DFT results

- Ga2Al3P3As2 (R3m), +0.5% biaxial strain in the (0001) plane: PBEsol (remark: doubtful) static dielectric constant 12.1
- Cd3SeTe2 (P-3m1): r2SCAN volume 26.4 Å³ per atom
- CsIO₆Sr₂ (R3): PBEsol mean electronic relative permittivity 3.332, long-wavelength refractive index (mean over directions) 1.825, birefringence (extraordinary less ordinary index) -0.048
- 3R-S₂W, at 1 GPa: HSEsol calculated band gap 1.45 eV; vs measured: S2W (3R, R3m) at ambient pressure: optical gap 2.07 eV
- Cd₂La₃Zn (P4/mmm): PBEsol elastic constant C33 63.59 GPa, elastic constant C44 37.16 GPa, Drude plasma energy (mean over directions) 3.617 eV, Drude plasma energy (in the basal plane) 3.613 eV, Drude plasma energy (along c) 3.624 eV, resistivity times mean free path, ρλ (mean over directions) 16.49 10⁻¹⁶ Ω m²
- Al₄As₄CdO₄Zn₃ (P1): r2SCAN+rVV10 volume 16.8 Å³ per atom
- CGaHf₂ (R3̄m), +0.75% uniaxial strain along [11-20]: r2SCAN volume 16.2 Å³ per atom
- As₂ScSi₂Zr (P4mm): HSE06 calculated band gap 0.00 eV
- Al₃Au₂Sr (P6/mmm): MS-PBEl volume 20.1 Å³ per atom
- Al₂RhS₆Sc (R3̄): WC formation energy -1.11 eV per atom
- Ge₂N₂O (Cmc2₁), +3% uniaxial strain along [010]: r2SCAN+D3(BJ)-ATM calculated band gap 3.40 eV
- Br₃I₂NbRb₂Se (Fmm2): r2SCAN (remark: without LO-TO splitting) highest zone-center phonon 344 cm⁻¹
- rock-salt ClTl (Fm3̄m): LDA hole mass (harmonic mean over directions) 0.344 m_e, shear modulus (Hill average) 8.51 GPa, Young's modulus (Hill average) 23.29 GPa, elastic constant C11 66.94 GPa, elastic constant C12 10.98 GPa; vs measured: ClTl (Pm-3m): hole mass 0.58 m_e (along [100], polaron mass, X point, parallel to 100, cyclotron resonance), shear modulus 9.2 GPa, Young's modulus 24 GPa
- La₅P₄Sb (Immm): PBEsol lowest optical phonon at the zone centre (negative if imaginary) 60.45 cm⁻¹
- CoRhZr₂ (P4/mmm): r2SCAN density of states within about 0.2 eV of the Fermi level 0.677 states/eV per atom, mean Fermi velocity 4.159 10⁵ m/s, spin polarisation near the Fermi level 29.70 %, largest spin moment on one atom 1.645 μB
- Ca4GeSe5 (I4): HSEsol (remark: without LO-TO splitting) highest zone-center phonon 213 cm⁻¹
- InGa4AlSb6 (P3m1): MACE-MPA-0 (machine-learned potential) formation energy -0.15 eV per atom
- Br₄Cs₃Fr (Cmmm): TM (remark: doubtful: it includes the strain energy of another functional's geometry) formation energy -1.94 eV per atom
- F₆K₂S (Fm3̄m): PBEsol (remark: doubtful) hole mass (harmonic mean over directions) 5.014 m_e
- B2 InPd: optB88-vdW density of states within about 0.2 eV of the Fermi level 0.400 states/eV per atom, mean Fermi velocity 8.876 10⁵ m/s
- Cs₃S₄Ta (I4̄3m): PBEsol volume 36.0 Å³ per atom; vs measured: Cs3S4Ta (Pnma): volume 35.46 Å³/atom (153 K, diffraction)
- N₃Ta₂Ti (P6₃/mmc): PET-MAD-S 1.6 (machine-learned potential) volume 10.4 Å³ per atom
- PbSe₂ (I4/mcm): SOGGA volume 25.7 Å³ per atom
- AgAl₈CuW₂ (P312): PBEsol volume 15.1 Å³ per atom
- CdSSeZn (Pmm2): r2SCAN longest distance from Se to its first shell of neighbours 2.628 Å
- La₆MnN₂Zn (I4/mmm): PBEsol+DMFT largest lasting moment of a d shell in the paramagnet 3.689 μB, largest instantaneous moment of a d shell 3.793 μB
- MgSnN2 (I-42d): r2SCAN (remark: without LO-TO splitting) highest zone-center phonon 657 cm⁻¹
- AlGa₂N₃ (P3m1), +1.5% uniaxial strain along [0001]: rVV10 energy relative to the unstrained cell 2.769 meV/atom, uniaxial stress, positive in tension 5.230 GPa
- BiTeF (P3m1), -0.8% uniaxial strain along [11-20]: rVV10 (remark: doubtful: it relaxed to a cell whose proportions differ from the given one's by over 8%) energy relative to the unstrained cell 0.290 meV/atom, uniaxial stress, positive in tension -0.450 GPa
- CaVSb2 (R3m): PBEsol (remark: doubtful: it relaxed to a cell whose proportions differ from the given one's by over 8%) bulk modulus 58 GPa
- BCLa₄Ni₂Zn₂ (I4/mmm): r2SCAN+SOC density of states within about 0.4 eV of the Fermi level 0.712 states/eV per atom
- body-centered cubic Ta: AM05 density of states within about 0.2 eV of the Fermi level 1.357 states/eV per atom, mean Fermi velocity 5.898 10⁵ m/s, Drude plasma energy (mean over directions) 8.866 eV, resistivity times mean free path, ρλ (mean over directions) 4.229 10⁻¹⁶ Ω m²; vs measured: plasma energy 7.2 eV (295 K, Drude fit)